DFT results

Compound & Space group & Case & Functional & Remark & Result & experimental value \\
\hline
Ir$_{2}$BaB$_{2}$ & I4/mmm & using the BaIr$_{2}$P$_{2}$ cell parameters & PBEsol & - & resistivity times mean free path, ρλ (along c) 37.96 10⁻¹⁶ Ω m² & - \\
HfSSe & P2/m & -1.5% equibiaxial strain in (100) & rev-vdW-DF2 & - & volume 23 Å³ per atom & - \\
cobalt distannide & I4/mcm & +3% equibiaxial strain in (001) & r2SCAN & - & volume 19 Å³ per atom & unstrained CoSn2 (I4/mcm): volume = 18.42 Å³/atom (diffraction) \\
sodium yttrium fluoride & R$\bar{3}$m & - & PBE0@PBE & - & theoretical band gap 10.1 eV & - \\
ReMo$_{3}$S$_{5}$Se$_{3}$ & P3m1 & under biaxial strain of +1.6% in the (0001) plane, other dimensions fixed & PBE+D3(BJ) & doubtful & density of states within about 0.4 eV of the Fermi level 0.245 states/eV per atom; spin polarisation near the Fermi level 15.63 % & - \\
Pd$_{2}$BaPSb & P4mm & -2% equibiaxial strain in (001) & PBE & - & volume 23 Å³ per atom & - \\
ordered Ta$_{0.25}$Nb$_{0.75}$C & Pmmm & uniaxial strain ∥ [001]: -1.5% & PBE & - & theoretical band gap 0.0 eV & - \\
tungsten disulfide & P6$_{3}$/mmc & +2.4% equibiaxial strain in (0001) & PBE+D3(BJ) & - & lattice constant a 3.229 Å; lattice constant c 12.04 Å; density 7.574 g/cm³; mean distance to the nearest neighbour 2.424 Å; shortest distance from W to its first shell of neighbours 2.424 Å; longest distance from W to its first shell of neighbours 2.424 Å & unstrained WS2 (hexagonal, P63/mmc): density = 7.6 g/cm³ (298 K); unstrained WS2 (tungstenite, P63/mmc): a = 3.18 Å \\